Simulation summary

* BiCdO$_{2}$Br in Cmcm, no. 63: HSE theoretical bandgap energy 2.89 eV [measured: BiCdO2Br (alloy, I4/mmm): band gap 2.76 eV (nanostructure, diffuse reflectance)]
* Ti$_{4}$ReOsPd$_{2}$ in P4/mmm, no. 123: GGA-PBE magnetization M 0.00 μB per atom
* CsInI3 in Pnma: r2SCAN+rVV10 first-stage gravimetric iodine release capacity 20.2 %
* Tl$_{2}$Ho$_{4}$O$_{9}$ in C2/m, no. 12: r²SCAN mean atomic volume 13.6 Å3/atom
* TlInTe$_{2}$ in I$\bar{4}$m2, no. 119: r2SCAN+rVV10 E$_{f}$ -0.40 eV per atom
* K2GdInSe4 in I-42m: r2SCAN+rVV10 magnetization M 0.88 μB per atom
* YNiC$_{2}$ in Cc, no. 9: r²SCAN E$_{f}$ -0.41 eV per atom
* Sr2NiWO6 in I4/m: GGA-PBE ρ 6.83 g cm⁻³, ΔE vs. competing phases 31 meV atom⁻¹, E$_{coh}$ 5.83 eV per atom [measured: Sr2NiWO6 (tetragonal double perovskite, I4/m): density 6.97 g/cm³ (powder, nanostructure, 292 K, X-ray density, nanocrystalline, 49 nm crystallites, XRD Rietveld refinement)]